Computed values

bismuth sodium titanate (space group Imm2) | MS2 | theoretical bandgap 2.69 eV; vs measured: Bi0.5Na0.5TiO3 (rhombohedral perovskite, R3c): band gap 3.3 eV
Cu2 S1 Se2 Sn1 (space group Cmc2$_1$) | DFT (PBEsol) | Voigt–Reuss–Hill shear modulus 24.55 GPa | polycrystalline Young's modulus (Hill) 65.78 GPa | isotropic Poisson ratio (VRH) 0.340 | longitudinal sound velocity v$_l$ (polycrystalline) 4.263 km/s | transverse acoustic velocity v$_T$ in polycrystalline form 2.100 km/s | Debye temperature from elastic constants 251.8 K
In3Ga3P5As (space group P3m1) | DFT (PBEsol) (remark: doubtful: the gap is so narrow that the bands may be inverted) | electron effective mass 0.07 m0
NiO (space group R-3m), -2% uniaxial strain along [1-100] | r2SCAN meta-GGA | highest zone-center phonon frequency of the computed cell 523.8 cm^-1 | maximum local spin moment 1.588 μ_B | E$_{strain}$ 2.719 meV per atom | applied uniaxial stress (σ > 0 for tension) -4.818 GPa; vs measured: unstrained NiO (rhombohedral, R-3m): ordered moment 2 μB (for Ni, neutron diffraction)
zincblende zinc(II) oxide, +2.4% axial strain in the [001] direction | DFT-LDA | theoretical bandgap 0.67 eV; vs measured: unstrained ZnO (zinc blende, F-43m): band gap 3.27 eV
Pd1 Sb1 Sr1 (space group P6$_3$/mmc) | MS-B86bl | formation energy per atom -0.93 eV per atom
Cr1 Mg1 O6 Te1 (space group P312) | PBEsol+DMFT | maximum long-time d-shell magnetic moment in the paramagnetic phase 1.950 μ_B | maximum equal-time d-shell moment 2.304 μ_B
Ag1 In1 Mn1 Te3 (space group P1), biaxially strained by +3% in the (100) plane | r2SCAN meta-GGA | d$_{max}$ from Ag to its first coordination shell 2.855 angstrom | relative change in the (100) interplanar spacing -3.562 %